Simulation summary

Q: What does MACE-MPA-0 (machine-learned potential) give for PbSi2 in P3m1?
A: The volume is 26.9 Å³/atom.

Task: estimate the CHGNet 0.3.0 (machine-learned potential) result for SrSnTi2O6 in P4/mmm (under 4 GPa).
Answer: volume 12.0 Å³/atom

Q: What does PBE+D3(BJ) give for Zn2SSe in P-4m2 (biaxially strained by -1.5% in the (110) plane)?
A: The volume is 20.7 Å³/atom.

Q: What does PET-OMat-S (machine-learned potential) give for NbV2In in Ama2 (biaxially strained by +0.75% in the (001) plane)?
A: The volume is 16.8 Å³/atom.

Q: What does LDA give for Ga2AlAs2Sb in P3m1?
A: The volume is 24.1 Å³/atom.

Q: What does PBE give for spinel silicon nitride (biaxially strained by -0.5% in the (001) plane)?
A: The volume is 8.4 Å³/atom.
Experimentally, unstrained Si3N4 (P63/m) has a volume of 10.40 Å³/atom (295 K, diffraction).

Q: What does LDA give for P-gold monobromide (+2% uniaxial strain parallel to [100])?
A: The volume is 25.0 Å³/atom.
Experiment gives unstrained AuBr (P42/ncm) a volume of 28.02 Å³/atom (diffraction).

Task: estimate the Stillinger-Weber (force field) result for Cd7HgS8 in Cm (-2% biaxial strain in the (010) plane).
Answer: volume 24.2 Å³/atom

Task: estimate the PBEsol result for Cd2SnS2Te in Imm2.
Answer: volume 23.4 Å³/atom

Q: What does PBE give for Cd2In3GaO8 in R-3m (biaxially strained by -1.6% in the (0001) plane)?
A: The volume is 13.5 Å³/atom.

Task: estimate the r²SCAN+rVV10 result for nickel monosilicide in Pmmn.
Answer: volume 11.2 Å³/atom
In experiments on NiSi (Pnma), the volume is 12.10 Å³/atom (diffraction).

Q: What does PET-OMat-S (machine-learned potential) give for CaCoF4 in Cmmm?
A: The volume is 14.2 Å³/atom.

Q: What does r2SCAN give for D023 HfAl3 in I4/mmm (+2% biaxial strain in the (110) plane)?
A: The volume is 17.4 Å³/atom.

Q: What does PBEsol give for In3AlAs4 in R3m (biaxially strained by -0.75% in the (0001) plane)?
A: The volume is 27.0 Å³/atom.

Task: estimate the PBEsol result for MnBiO4 in Cmcm.
Answer: volume 11.8 Å³/atom

Task: estimate the PBE+U result for Ge3SnTi2O9 in P4/mmm.
Answer: volume 12.5 Å³/atom

Q: What does PBE+D3(BJ) give for CsLuS2O8 in C2/m (biaxially strained by +1% in the (100) plane)?
A: The volume is 18.6 Å³/atom.

Task: estimate the PBEsol result for LaSb5O12 in R-3m (biaxially strained by +1.5% in the (0001) plane).
Answer: volume 14.4 Å³/atom
In the lab, unstrained LaSb5O12 (R-3m) shows a volume of 13.96 Å³/atom (293 K, diffraction).

Task: estimate the PET-OMat-S (machine-learned potential) result for CdInGaSe4 in I-4 (biaxially strained by -3% in the (110) plane).
Answer: volume 27.3 Å³/atom

Q: What does PBE give for TaCr5N6 in P-6m2?
A: The volume is 8.6 Å³/atom.

Task: estimate the PBEsol result for Ta3Ge2Si4 in Fmm2.
Answer: volume 14.9 Å³/atom

Q: What does PBE give for niobium metal in Fm-3m?
A: The volume is 18.7 Å³/atom.
As measured, Nb (Im-3m) has a volume of 18.07 Å³/atom (diffraction).

Task: estimate the r2SCAN result for In3AlP4 in Cm (-1.6% uniaxial strain parallel to [001]).
Answer: volume 24.1 Å³/atom

Task: estimate the MACE-MPA-0 (machine-learned potential) result for TiAlO3 in R3c.
Answer: volume 9.6 Å³/atom

Task: estimate the PBEsol result for niobium phosphide in I4_1md.
Answer: volume 15.5 Å³/atom

Task: estimate the r2SCAN result for ScAuGe in F-43m.
Answer: volume 20.2 Å³/atom
As measured, ScAuGe (P63mc) has a volume of 18.34 Å³/atom (diffraction).

Task: estimate the SevenNet-l3i5 (machine-learned potential) result for Ba2ZrSnSe6 in P4/mmm.
Answer: volume 30.4 Å³/atom

Q: What does PBE give for Fe3Co2Ni in P4/mmm (+3% biaxial strain in the (001) plane)?
A: The volume is 11.7 Å³/atom.

Task: estimate the PET-OMat-S+D3(BJ) (machine-learned potential) result for scandium(III) chloride in R-3.
Answer: volume 25.8 Å³/atom
In experiments on it, the volume is 26.11 Å³/atom (293 K, diffraction).

Q: What does PBE give for BiSbO2Se2 in Cmmm?
A: The volume is 21.7 Å³/atom.

Task: estimate the PBE result for MoN in P63/mmc (-3% uniaxial strain along [0001]).
Answer: volume 10.0 Å³/atom
In the lab, unstrained MoN (P63mc) shows a volume of 10.01 Å³/atom (diffraction).

Task: estimate the PET-MAD-S 1.6 (machine-learned potential) result for half-Heusler HfPtGe.
Answer: volume 19.1 Å³/atom